Simulation summary

Calculations on SrInAs (P-6m2) with r²SCAN yield a heat of formation of -0.70 eV per atom.

With optB86b-vdW, we obtain for Sr2Ca3Pt2 (C2/m, No. 12) (remark: doubtful: it includes the strain energy of another functional's geometry) a heat of formation of -0.65 eV per atom.

Calculations on YMo4Cu3O12 (Im-3) with r2SCAN+rVV10 yield a heat of formation of -1.89 eV per atom.

Calculations on ordered MgCd0.25Hg0.75LaIn (P-43m, No. 215) with GAM yield a heat of formation of -0.24 eV per atom.

Calculations on V3MoAl2C2 (P3m1, No. 156) with LDA (remark: doubtful: it includes the strain energy of another functional's geometry) yield a heat of formation of -0.48 eV per atom.

Calculations on Sc3Ag2In (P4/mmm) with PBEsol yield a heat of formation of -0.37 eV per atom.

Calculations on C2H4FNS (P-1, No. 2) with mBEEF (remark: doubtful: it includes the strain energy of another functional's geometry) yield a heat of formation of -0.39 eV per atom.

With PBEsol, we obtain for Ti2Ag3 (Cmcm, No. 63) a heat of formation of 0.02 eV per atom.

Calculations on HfZrSnS6 (R-3, No. 148) with r2SCAN+rVV10 yield a heat of formation of -1.38 eV per atom.

Calculations on Pt5Li4 (I4/mmm, No. 139) with LDA (remark: doubtful: it includes the strain energy of another functional's geometry) yield a heat of formation of -0.40 eV per atom.

Calculations on IrAuCd2In2 (P4/mmm, No. 123) with OFR2 (remark: doubtful: it includes the strain energy of another functional's geometry) yield a heat of formation of -0.14 eV per atom.

Calculations on PtAuSb2 (P-3m1, No. 164) with WC yield a heat of formation of -0.26 eV per atom.

Calculations on CsNaPo (P4/nmm, No. 129) with vdW-DF-cx yield a heat of formation of -1.05 eV per atom.

Calculations on CsLi2AsO4 (I-42m, No. 121) with HSE06 yield a heat of formation of -1.77 eV per atom.

Calculations on CsYCdSe3 (Cmcm) with HSE06 (remark: doubtful: it includes the strain energy of another functional's geometry) yield a heat of formation of -1.56 eV per atom.

Calculations on BaSr2ZnTe4 (P2/m, No. 10) with HSE06 (remark: doubtful: it includes the strain energy of another functional's geometry) yield a heat of formation of -1.41 eV per atom.

Calculations on Gd3Pb7 (Cmmm) with r²SCAN yield a heat of formation of -0.45 eV per atom.

Calculations on KAu3S2 (R-3m, No. 166) with r²SCAN yield a heat of formation of -0.23 eV per atom.

Calculations on Nb2V2C3N (R-3m, No. 166) with PET-MAD-S 1.6 (machine-learned potential) yield a heat of formation of -0.75 eV per atom.

With PET-OMat-S (machine-learned potential), we obtain for Au3AsSSe3 (Cm, No. 8) a heat of formation of 0.05 eV per atom.

With SevenNet-0 (machine-learned potential), we obtain for dicobalt nitride (Pbcn, No. 60) a heat of formation of 0.05 eV per atom.

With PBEsol, we obtain for Mn3Mg3Se2Te4 (Cm, No. 8) a heat of formation of -0.46 eV per atom.

With PBEsol, we obtain for SiO2 (C2/m) a heat of formation of -2.84 eV per atom. Measurements on SiO2 (P3121) find a formation enthalpy of -910.9 kJ/mol (298 K, Kubaschewski thermochemical tables).

Calculations on CoPt6Sn (P4/mmm, No. 123) with PBEsol yield a heat of formation of -0.19 eV per atom.